First-principles data

Compound; Symmetry; System; expt.; Functional; Remark; Result
KMnH3; Pm-3m; ferromagnetic (110) sheets with alternating magnetization; -; PBE; -; largest spin moment on one atom 4.095 μB
SrFe2P4O14; P-1; biaxially strained by -1.5% in the (001) plane; -; vdW-DF-cx; not the ground state; largest spin moment on one atom 4.093 μB
BaFe2ZrO6; P4/mmm; -; -; PBEsol; doubtful; largest spin moment on one atom 1.707 μB
CoNi2WO6; R3; at p = 2 GPa; -; HSE03; -; largest spin moment on one atom 2.659 μB
GdScO3; P3m1; on the lattice of GdLuO3; -; PBEsol; -; largest spin moment on one atom 6.770 μB
NaCoZr2Cl11; C2/m; -; -; HSE06; -; largest spin moment on one atom 2.717 μB
AgCrP2Se6; C2; -; -; PBEsol; -; largest spin moment on one atom 2.708 μB
EuBi2O4I; P4/mmm; -; -; PBE; -; largest spin moment on one atom 6.017 μB
AgCrSe2; R3m; +1% (0001) biaxial strain, out-of-plane dimension fixed; unstrained AgCrSe2 (hexagonal delafossite-type, polar R3m): ordered moment 2.53 μB (for Cr, 1.5 K, neutron powder diffraction); PBE; -; "largest spin moment on one atom 2.861 μB; energy relative to the unstrained cell 1.707 meV/atom; mean in-plane stress, positive in tension 1.246 GPa"
MnNiF4; Cmmm; -; -; PBE0; -; largest spin moment on one atom 4.622 μB
MnTiCl6; -; freestanding sheet, under an in-plane biaxial strain of +2.4%; -; PBEsol; -; "largest spin moment on one atom 4.217 μB; energy relative to the unstrained cell 2.329 meV/atom; mean in-plane stress, positive in tension 0.645 N/m"
MgMnO2; R-3m; -; -; PBEsol; not the ground state; largest spin moment on one atom 4.513 μB
Mg3MnCr8O16; Cm; -; -; r²SCAN; -; largest spin moment on one atom 4.440 μB
Mn2BiCl; P-6m2; -; -; PBE; -; largest spin moment on one atom 4.102 μB
Rb2Ni6O7; Pnnm; -; -; PBE+U; -; largest spin moment on one atom 1.770 μB
AgCrS2; R3m; biaxially strained by +1% in the (0001) plane; unstrained AgCrS2 (R3m): ordered moment 2.66 μB (for Cr, 1.5 K, neutron powder diffraction); PBE+U; -; "largest spin moment on one atom 3.306 μB; energy relative to the unstrained cell 1.246 meV/atom; mean in-plane stress, positive in tension 1.103 GPa"